At the PBE0@PBE level, a Mg6SeTe5(10-10) slab (space group P-3m1, trigonal) (7.1 Å thick) shows an electron affinity of 2.69 eV.
According to PBE, neutral Si_Ge in SiGeO4 (space group Cmmm, orthorhombic) (24 atoms/cell) has a mean outward shift of the defect site's first shell of neighbours of -0.069 Å and a largest shift of a host atom of 0.089 Å.
At the PBE level, Zn substituting for Al (site 1 of 2) in B3Al2P5 (space group Cm) (1 in 6) shows a lattice constant a of 5.942 Å, a lattice constant b of 3.429 Å, a lattice constant c of 14.86 Å, a mean distance from the doped site to its 4 nearest neighbours of 2.284 Å and a change in volume per atom of -1.135 %.
At the r2SCAN level, a Cd2HgSSe2(100) slab (space group Imm2, orthorhombic) (6.4 Å thick) shows an electron affinity of 4.26 eV.
According to r2SCAN, Cl substituting for O (next to 5 Ca and 1 Cd) in Ca3CdO4 (space group Cmmm) (1 in 16) has a lattice constant a of 6.855 Å, a lattice constant b of 9.727 Å, a lattice constant c of 3.449 Å, a mean distance from the doped site to its 6 nearest neighbours of 2.637 Å and a change in volume per atom of 5.155 %.
At the HSE06 level, B_C in SiCO4 (space group C2221, orthorhombic) (1/4 substitution) shows a calculated widest gap near the Fermi level of 7.577 eV, a calculated gap between filled and empty levels of 0.674 eV, a net spin moment of the cell of 0.988 μB and a largest spin moment on one atom of 0.200 μB.
At the PBE+D3(BJ) level, Br_Se in Janus SnSSe (space group P3m1, trigonal) (+0.75% biaxial strain in the (0001) plane, 1/9 doping) shows a lattice constant a of 3.782 Å, a lattice constant c of 5.967 Å, a mean distance from the doped site to its 3 nearest neighbours of 2.905 Å and a change in volume per atom of 2.091 %.
At the LDA level, a sheet of InGaSe3 (space group R3m) (1 layer) shows a hole mass (harmonic mean over directions) of 0.435 m_e.
At the HSE06@PBE level, a (0001)-oriented surface of Lu2S3 (lutetium sulfide) (space group R-3c, rhombohedral) (12.0 Å thick) shows a calculated band gap of 3.42 eV. As measured, bulk Lu2S3 (R-3c) has a band gap of 3.44 eV (295 K, optical absorption edge).
At the PBEsol level, Sn3SiO8 (space group C2/m, monoclinic) shows a calculated band gap of 1.31 eV.
At the MACE-MPA-0 (machine-learned potential) level, Sr3ZrTiRuO9 (space group P3m1, trigonal) shows a volume of 13.2 Å³/atom.
At the LDA level, the (100) surface of BaFe2S4 (space group I4/m) (7.3 Å film) (remark: doubtful) shows a work function of 4.70 eV.
According to r2SCAN+D3(BJ), a two-dimensional crystal of Ga2TeSe (space group R3m, rhombohedral) (1-layer slab) (remark: doubtful) has an electron affinity of 3.60 eV.
According to PBE, a TaNbC2(11-20) slab (space group P-6m2, hexagonal) (9.0 Å thick) has a density of states within about 0.2 eV of the Fermi level of 0.544 states/eV per atom.
At the revTPSS level, Ga_Al in TaOs2Al (space group Fm-3m, cubic) (1/8 substitution) shows a density of states within about 0.4 eV of the Fermi level of 0.068 states/eV per atom.
At the LDA level, the (11-20) surface of B2NP (space group R3m) (7.2 Å film) shows a surface energy of 0.90 J/m2.